First-principles data

## HfGe2Si3N8 in Cm
revTPSS results
remark: doubtful: it includes the strain energy of another functional's geometry
E_form: -0.6 eV per atom

## gallium aluminum nitride (Ga₂AlN₃) in P3m1
DFT (LDA) results
lattice parameter along the a axis: 3.130 angstrom
lattice constant c: 15.24 angstrom

## bismuth vanadium oxide (BiVO₄) in P4/nbm
DFT-PBEsol results
E_form: -2.0 eV per atom

## manganese platinum antimonide (MnPtSb) in F4̄3m
PET-OMat-S (machine-learned potential) results
cell volume per atom: 20 Å³ per atom
measured: volume = 19.96 Å³/atom (diffraction)

## barium magnesium phosphide (BaMg₂P₂) in P3̄m1, (112̄0) face, 8.8 Å slab
DFT-PBE results
surface energy γ: 0.7 J m-2

## Ga₂AlPAs₂ in I4̄m2, substitutional Si on the Al site (SiAl), on 1 of 5 sublattice sites
DFT-PBEsol results
computed widest DOS gap near the Fermi level EF: 1.196 eV
computed energy gap between occupied and unoccupied states: 0.000 eV

## WSTe in R3m, sheet, 2 layers
PET-OMat-S+D3(BJ) (machine-learned potential) results
cleaving energy: 0.6 J m-2

## strontium palladium oxide (Sr₂PdO₃) in Immm, (100) face, 5.4 Å slab
PET-MAD-S 1.6 (machine-learned potential) results
surface energy γ: 1.7 J m-2

## Mg-Ag compound MgAg in R3̄m, neutral Ag vacancy (VAg), supercell size: 32 atoms, chemical potential limit: Mg-rich
DFT-PBE results
remark: doubtful: it includes the strain energy of another functional's geometry
energy of formation: 0.6 eV

## potassium manganese zinc telluride (K₄MnZnTe₄) in I222
BLYP results
remark: doubtful: it includes the strain energy of another functional's geometry
E_form: -0.9 eV per atom

## Co-Al compound CoAl₆ in R3̄m, substitutional Ga on the Al site (GaAl) (site 1 of 3), on 1 of 24 sublattice sites
DFT (LDA) results
N(E) within ~0.4 eV of EF: 0.505 states/eV per atom
spin polarization near the Fermi level: -6.94 %
largest atomic spin magnetic moment: 0.368 Bohr magnetons

## Zr-W-Al compound ZrWAl₆ in C2/m, neutral Zr antisite on the Al site (ZrAl) (next to 8 Al, 2 W and 2 Zr), 24-atom supercell at +1% (001) epitaxial strain, {101} in tetragonal indexing
DFT-PBEsol results
mean outward relaxation of the nearest neighbours around the defect: 0.048 angstrom
max. displacement of host atoms: 0.202 angstrom

## SnSiGe2 in R3m, (11-20) surface, 4.1 Å film, hydrogen-capped
DFT-PBEsol results
EA: 3.1 eV

## half-Heusler ScNiSb in F4̄3m, neutral Ni antisite on the Sc site (NiSc), supercell size: 24 atoms
DFT-PBEsol results
mean outward relaxation of the nearest neighbours around the defect: -0.025 angstrom
max. displacement of host atoms: 0.051 angstrom

## Co-Cu compound CoCu₂ in I4/mmm, (001) face, 22.5 Å slab
DFT-PBE results
WF: 4.5 eV

## rock-salt SrSe in Fm3̄m, (110) face, 13.2 Å slab
DFT-r2SCAN results
surface energy γ: 0.8 J m-2